DFT results

Task: estimate the GFN1-xTB (tight binding) result for ordered NbW0.5Mo0.5Se4 in Pmm2.
Answer: volume 18.4 Å³ per atom

Q: What does DFT-LDA give for MgPbSe2 in P3m1 (external pressure of 2 GPa)?
A: The calculated band gap is 0.68 eV.

Q: What does GGA-PBE give for Co6La5Mg11 in Cmmm?
A: The formation energy is -0.07 eV per atom.

Q: What does vdW-DF-cx give for O6ReW in P4/mmm (external pressure of 6 GPa)?
A: The density of states at the Fermi level is 0.160 states/eV per atom.

Task: estimate the MEAM (force field) result for hcp Ir in P63/mmc (-3% (0001) biaxial strain).
Answer: energy relative to the unstrained cell 76.47 meV/atom and mean in-plane stress, positive in tension -31.22 GPa

Task: estimate the GGA-PBEsol result for a sheet of ordered W0.5Mo0.5S2 (+3.2% uniaxial strain along the shortest lattice vector, other dimensions fixed) (remark: without LO-TO splitting).
Answer: highest zone-center phonon frequency 452 cm⁻¹

Q: What does r2SCAN meta-GGA give for InO6Ti3 in R3?
A: The net magnetic moment is 0.30 μB per atom.

Task: estimate the GGA-PBE result for ReS2Se2W in P-3m1.
Answer: density of states within about 0.4 eV of the Fermi level 0.434 states/eV per atom

Task: estimate the GGA-PBEsol result for C6Yb in P63/mmc (-2.25% (0001) biaxial strain) (remark: without LO-TO splitting).
Answer: highest zone-center phonon frequency 1626 cm⁻¹
In the lab, unstrained C6Yb (stage-1 graphite intercalation compound, P63/mmc) shows a highest zone-centre phonon of 1515 cm⁻¹ (300 K, micro-Raman).

Q: What does PET-OMat-S (machine-learned potential) give for C8Si7Ta in P3m1?
A: The formation energy is -0.16 eV per atom.

Q: What does SevenNet-l3i5 (machine-learned potential) give for ordered Ga0.4Al0.6As0.6Sb0.4 in R3m?
A: The volume is 26.3 Å³ per atom.

Task: estimate the PBE+D3(BJ) result for PtSe8Ta2W in P3m1.
Answer: volume 20.7 Å³ per atom

Task: estimate the GGA-PBEsol result for Ag3Au in R-3m.
Answer: volume 16.7 Å³ per atom

Task: estimate the PBE+D3(BJ) result for ordered WS1.5Se0.5 in P3m1 (+1% [11-20] uniaxial strain).
Answer: lattice constant a 3.187 Å, lattice constant c 12.28 Å, density 8.297 g/cm³, mean distance to the nearest neighbour 2.427 Å, shortest distance from S to its first shell of neighbours 2.404 Å and longest distance from S to its first shell of neighbours 2.420 Å

Task: estimate the PBE+D3(BJ) result for CuAu-ordered In0.5Ga0.5Sb in P-4m2.
Answer: lowest optical phonon at the zone centre (negative if imaginary) 38.34 cm⁻¹

Task: estimate the GFN1-xTB (tight binding) result for NbSSe3W in P3m1 (remark: doubtful: it relaxed to a cell whose proportions differ from the given one's by over 8%; without LO-TO splitting).
Answer: highest zone-center phonon frequency 329 cm⁻¹

Task: estimate the DFT-LDA result for SrMg4Al in P-6m2.
Answer: calculated band gap 0.00 eV

Task: estimate the GGA-PBEsol result for ordered Ga0.875Al0.125As in P-4m2.
Answer: lowest optical phonon at the zone centre (negative if imaginary) 42.12 cm⁻¹

Q: What does GGA-PBEsol give for BaAl2SnO6 in R32?
A: The formation energy is -2.47 eV per atom.

Q: What does DFT-LDA give for CoCu in P-6m2?
A: The density of states within about 0.2 eV of the Fermi level is 1.189 states/eV per atom, the mean Fermi velocity is 2.815 10⁵ m/s, the spin polarisation near the Fermi level is -68.67 % and the largest spin moment on one atom is 1.516 μB.

Q: What does r2SCAN meta-GGA give for C5TaTi4 in I4/mmm ((100) biaxial strain, ε_∥ = +1.6%, ε_⊥ = 0)?
A: The calculated band gap is 0.00 eV.

Task: estimate the r2SCAN+rVV10 result for ReS4W in P-6m2 (external pressure of 6 GPa).
Answer: volume 16.5 Å³ per atom

Task: estimate the SevenNet-l3i5 (machine-learned potential) result for AlIn2N4Sb in I-4.
Answer: formation energy -0.10 eV per atom

Q: What does MACE-MPA-0 (machine-learned potential) give for Ba2InTaO6 in P4/mmm?
A: The formation energy is -2.76 eV per atom.